DFT results

| Compound | Symmetry | System | experiment | Functional | Remark | Result |
|---|---|---|---|---|---|---|
| rhombohedral Na₂ClBr | R3̄m, rhombohedral | - | - | r2SCAN+SOC | - | theoretical band gap Eg 5.18 eV |
| In3GaN4 | Pm | - | - | DFT (r2SCAN) | - | density 6.724 g/cm³; mean distance to the closest neighbouring atom 2.055 Å |
| cubic zinc telluride | F4̄3m, cubic | -3% strain applied along the [110] axis | unstrained ZnTe (zincblende, F-43m): band gap 2.3 eV | DFT (PBE) | - | theoretical band gap Eg 0.98 eV |
| Ga2AlP3 | P63mc | - | - | DFT (PBEsol) | - | density 3.551 g/cm³; mean distance to the closest neighbouring atom 2.356 Å; unit-cell edge length a 3.841 Å; lattice parameter c 18.99 Å |
| Zn2SeTe | P3m1 | -1% biaxial strain in the (10-10) plane | - | DFT (PBE) | - | directionally averaged hole effective mass (harmonic mean) 0.203 m₀; elastic strain energy 1.684 meV atom⁻¹; average in-plane stress (tensile positive) -0.940 GPa |
| orthorhombic TiNiGePb | Pmn2₁, orthorhombic | - | - | MS2 | - | electronic density of states near the Fermi level (within about 0.2 eV) 0.389 states/eV per atom |
| orthorhombic ScGaO₃ | Pnma, orthorhombic | -0.75% strain applied along the [001] axis | - | PET-MAD-S 1.6 (machine-learned potential) | - | volume 10.0 A^3/atom |
| PdCoOS | R3m | - | - | SevenNet-l3i5 (machine-learned potential) | without LO-TO splitting | ω_max(Γ) 608 1/cm |
| Pr3Co7B2 | P63/mmc | - | - | DFT (PBE) | - | volume 13.9 A^3/atom |
| hexagonal NbW₃Te₈ | P6̄m2, hexagonal | - | - | rev-vdW-DF2 | doubtful | electronic density of states near the Fermi level (within about 0.4 eV) 0.279 states/eV per atom |
| orthorhombic germanous oxide | Cmc2₁, orthorhombic | at a pressure of 4 GPa | - | rev-vdW-DF2 | - | volume 13.5 A^3/atom |
| tetragonal thallium indium selenide | I4/mcm, tetragonal | - | C33 83.54 GPa (single crystal, ultrasonic pulse-echo overlap), C44 11.88 GPa (single crystal, ultrasonic pulse-echo overlap) | DFT (LDA) | - | elastic modulus C33 87.01 GPa; elastic modulus C44 15.61 GPa; Voigt-Reuss-Hill Poisson ratio ν_VRH 0.295; longitudinal sound velocity vl (polycrystalline) 2.777 km s⁻¹; transverse elastic wave velocity in the polycrystal 1.498 km s⁻¹; θD from the mean sound velocity 168.4 K |
| tetragonal Mg₄ZnSe₅ | I4/m, tetragonal | - | - | DFT (PBE) | doubtful | directionally averaged hole effective mass (harmonic mean) 0.644 m₀ |
| hexagonal LiIn₇ | P6̄m2, hexagonal | same cell size and shape as LiMg₇ | - | DFT (PBEsol) | - | mean distance to the closest neighbouring atom 3.039 Å; mean distance between the indium site and the 12 closest atoms 3.172 Å |
| tetragonal MgZnF₄ | I4₁/amd, tetragonal | - | - | HSE06@PBE | - | theoretical band gap Eg 6.58 eV |
| NbOBrI | - | sheet | - | hybrid DFT (HSE06) | - | valence band maximum below the vacuum level 6.06 eV |
| ferroelectric LiTaO3 | R3c | +1.5% uniaxial strain along [11-20] | unstrained LiTaO3 (R3c): density 7450 kg/m³ (single crystal, trigonal 3m); unstrained LiTaO3 (rhombohedral R3c): a = 5.154, c = 13.784 Å | DFT (PBE) | - | unit-cell edge length a 5.204 Å; lattice parameter c 13.87 Å; density 7.165 g/cm³; mean distance to the closest neighbouring atom 1.954 Å; minimum distance from Ta to its nearest neighbors 1.919 Å; longest Ta–neighbour distance in the first coordination sphere 2.105 Å |
| BaMg2 | P63/mmc | - | volume 34.16 Å³/atom (diffraction) | MACE-MPA-0 (machine-learned potential) | - | volume 33.7 A^3/atom |
| hexagonal niobium(III) nitride | P6₃mc, hexagonal | - | NbN (Fm-3m): volume 10.50 Å³/atom (diffraction) | DFT (PBE) | - | volume 13.2 A^3/atom |
| Ge₂MoCrTe₆ | - | 2D sheet | - | DFT (PBE) | - | valence band maximum below the vacuum level 5.05 eV |
| Ag3Au2InSn2 | Pm | -2.4% uniaxial strain along [001], other dimensions held | - | DFT (PBEsol) | - | electronic density of states near the Fermi level (within about 0.2 eV) 0.307 states/eV per atom; elastic strain energy 3.340 meV atom⁻¹; axial stress under uniaxial loading (tensile positive) -2.293 GPa |
| cubic K₆NBr₃ | Fm3̄m, cubic | - | - | DFT (PBEsol) | - | lowest optical phonon frequency at Γ (imaginary shown as negative) -57.18 1/cm |
| bcc wolfram | - | - | C44 151.4 GPa (single crystal), Poisson's ratio 0.28 (bulk), longitudinal speed of sound 5221 m/s (293 K), transverse speed of sound 2890 m/s (298 K, annealed), Debye temperature 400 K (compiled low-temperature limit) | DFT (PBEsol) | - | elastic modulus C44 151.4 GPa; Voigt-Reuss-Hill Poisson ratio ν_VRH 0.292; longitudinal sound velocity vl (polycrystalline) 5.236 km s⁻¹; transverse elastic wave velocity in the polycrystal 2.839 km s⁻¹; θD from the mean sound velocity 376.6 K |
| hexagonal ScVAlC | P6̄m2, hexagonal | -3% strain applied along the [112̄0] axis | - | DFT (PBEsol) | - | lattice parameter c 14.04 Å; density 4.099 g/cm³; mean distance to the closest neighbouring atom 2.260 Å; minimum distance from V to its nearest neighbors 2.002 Å; longest V–neighbour distance in the first coordination sphere 2.040 Å; ⟨ε⊥⟩ 0.652 % |